DFT results

Q: What does EAM (force field) give for CoPd [P6̄m2, No. 187] (-0.75% [0001] uniaxial strain) (remark: without LO-TO splitting)?
A: The highest phonon wavenumber at q = 0 (without LO–TO splitting) is 268 cm^-1.

Q: What does PBE give for BaSrPb₂O₆ [P4/mmm, No. 123] (remark: without LO-TO splitting)?
A: The highest phonon wavenumber at q = 0 (without LO–TO splitting) is 600 cm^-1.

Q: What does PBEsol give for Li₂PbSrH₆ [P4/mmm, No. 123] (remark: without LO-TO splitting)?
A: The highest phonon wavenumber at q = 0 (without LO–TO splitting) is 1200 cm^-1.

Q: What does PBE give for Ba2PCl [R-3m] (+1.5% uniaxial strain along [1-100]) (remark: without LO-TO splitting)?
A: The highest phonon wavenumber at q = 0 (without LO–TO splitting) is 220 cm^-1.

Q: What does PBE give for KAlF₄ [I4̄m2, No. 119] (remark: without LO-TO splitting)?
A: The highest phonon wavenumber at q = 0 (without LO–TO splitting) is 759 cm^-1.

Q: What does vdW-DF-C09 give for NaAgO₂ [C2/m, No. 12] (shear strain of +1.5% between the [010] and [100] directions) (remark: without LO-TO splitting)?
A: The highest phonon wavenumber at q = 0 (without LO–TO splitting) is 558 cm^-1.

Q: What does PW91 give for NiCuAl2 [P4/mmm] (+1.2% biaxial strain in the (001) plane) (remark: without LO-TO splitting)?
A: The highest phonon wavenumber at q = 0 (without LO–TO splitting) is 356 cm^-1.

Task: estimate the PET-OMat-S (machine-learned potential) result for CdZnSSe [P3m1, No. 156] (ε_biax = +2% in the (0001) plane) (remark: without LO-TO splitting).
Answer: highest phonon wavenumber at q = 0 (without LO–TO splitting) 258 cm^-1

Task: estimate the optB88-vdW result for ZrTiN₂ [P4/mmm, No. 123] (remark: without LO-TO splitting).
Answer: highest phonon wavenumber at q = 0 (without LO–TO splitting) 560 cm^-1

Q: What does PET-OMAD-S (machine-learned potential) give for ZrSi₇C₄Ge₄ [P3m1, No. 156] (remark: without LO-TO splitting)?
A: The highest phonon wavenumber at q = 0 (without LO–TO splitting) is 753 cm^-1.

Task: estimate the LDA result for AgAl₂Au [Cmmm, No. 65] (remark: without LO-TO splitting).
Answer: highest phonon wavenumber at q = 0 (without LO–TO splitting) 319 cm^-1

Q: What does PET-OMAD-S (machine-learned potential) give for MgIrAs₂ [R3m, No. 160] (remark: without LO-TO splitting)?
A: The highest phonon wavenumber at q = 0 (without LO–TO splitting) is 266 cm^-1.

Task: estimate the r²SCAN result for SnSi₃ [R3m, No. 160] (remark: without LO-TO splitting).
Answer: highest phonon wavenumber at q = 0 (without LO–TO splitting) 474 cm^-1

Task: estimate the PBE result for Al₄AsSb₂P [Pm, No. 6] (remark: without LO-TO splitting).
Answer: highest phonon wavenumber at q = 0 (without LO–TO splitting) 387 cm^-1

In experiments on S (Fddd), the highest zone-centre phonon is 476.8 cm⁻¹ (vibrational spectroscopy below 20 K).
Task: estimate the PBEsol result for S [P3₁21, No. 152] (remark: without LO-TO splitting).
Answer: highest phonon wavenumber at q = 0 (without LO–TO splitting) 472 cm^-1

Q: What does r²SCAN give for ThIr₂Si₂ [P4/nmm, No. 129] (ε_biax = +3% in the (001) plane) (remark: without LO-TO splitting)?
A: The highest phonon wavenumber at q = 0 (without LO–TO splitting) is 426 cm^-1.

Q: What does Stillinger-Weber (force field) give for Cd₃S₂Se [P3m1, No. 156] (remark: without LO-TO splitting)?
A: The highest phonon wavenumber at q = 0 (without LO–TO splitting) is 372 cm^-1.

Q: What does GFN1-xTB (tight binding) give for GeSi₂ [Imm2, No. 44] (remark: without LO-TO splitting)?
A: The highest phonon wavenumber at q = 0 (without LO–TO splitting) is 434 cm^-1.

Q: What does PBEsol give for MgCd2ZnSe4 [Amm2] (-3.6% uniaxial strain along [100], other dimensions held) (remark: without LO-TO splitting)?
A: The highest phonon wavenumber at q = 0 (without LO–TO splitting) is 306 cm^-1.

When unstrained BN (hexagonal, AA' stacking, P63/mmc) is measured, the highest zone-centre phonon is 1367 cm⁻¹ (infrared spectroscopy).
Task: estimate the GFN1-xTB (tight binding) result for BN [P6̄m2, No. 187] (under uniaxial strain of +3% in the [112̄0] direction, other dimensions fixed) (remark: without LO-TO splitting).
Answer: highest phonon wavenumber at q = 0 (without LO–TO splitting) 1191 cm^-1

Q: What does MACE-MPA-0 (machine-learned potential) give for Hf3Mo3CN5 [P3m1] (remark: without LO-TO splitting)?
A: The highest phonon wavenumber at q = 0 (without LO–TO splitting) is 529 cm^-1.

Task: estimate the PET-MAD-S 1.6 (machine-learned potential) result for ScRuB [P6̄2m, No. 189] (remark: without LO-TO splitting).
Answer: highest phonon wavenumber at q = 0 (without LO–TO splitting) 507 cm^-1

Q: What does r²SCAN give for Hg₂SSe [P6₃mc, No. 186] (remark: without LO-TO splitting)?
A: The highest phonon wavenumber at q = 0 (without LO–TO splitting) is 254 cm^-1.

Q: What does PBE give for LaYO₃ [P3m1, No. 156] (ε_biax = +2.4% in the (0001) plane) (remark: without LO-TO splitting)?
A: The highest phonon wavenumber at q = 0 (without LO–TO splitting) is 481 cm^-1.

Task: estimate the LDA result for MgZnO₂ [P3m1, No. 156] (ε_biax = +1% in the (112̄0) plane) (remark: without LO-TO splitting).
Answer: highest phonon wavenumber at q = 0 (without LO–TO splitting) 569 cm^-1

Q: What does SevenNet-l3i5 (machine-learned potential) give for Nb₂CoNiSi₂ [R3̄m, No. 166] (remark: without LO-TO splitting)?
A: The highest phonon wavenumber at q = 0 (without LO–TO splitting) is 354 cm^-1.

Task: estimate the r²SCAN result for AgAuO [P4/mmm, No. 123] (remark: without LO-TO splitting).
Answer: highest phonon wavenumber at q = 0 (without LO–TO splitting) 451 cm^-1

Q: What does PET-OMat-S (machine-learned potential) give for HfVO₄ [P4̄m2, No. 115] (remark: without LO-TO splitting)?
A: The highest phonon wavenumber at q = 0 (without LO–TO splitting) is 670 cm^-1.

Task: estimate the PET-OMat-S (machine-learned potential) result for HfTa3C4 [Pmmm] (remark: without LO-TO splitting).
Answer: highest phonon wavenumber at q = 0 (without LO–TO splitting) 662 cm^-1

In the lab, unstrained ZrO2 (tetragonal, P42/nmc) shows a highest zone-centre phonon of 648 cm⁻¹ (powder, Raman spectroscopy).
Q: What does PBEsol give for t-ZrO₂ (+3.6% [110] uniaxial strain) (remark: without LO-TO splitting)?
A: The highest phonon wavenumber at q = 0 (without LO–TO splitting) is 630 cm^-1.

In experiments on unstrained Sb (rhombohedral beta-antimony, R-3m), the highest zone-centre phonon is 150.1 cm⁻¹ (Raman microscopy).
Task: estimate the PET-OMat-S (machine-learned potential) result for rhombohedral Sb [R-3m] (+0.75% uniaxial strain along [0001]) (remark: without LO-TO splitting).
Answer: highest phonon wavenumber at q = 0 (without LO–TO splitting) 149 cm^-1

Q: What does MACE-MPA-0 (machine-learned potential) give for Cu₃ZnO₄ [Imm2, No. 44] (remark: without LO-TO splitting)?
A: The highest phonon wavenumber at q = 0 (without LO–TO splitting) is 460 cm^-1.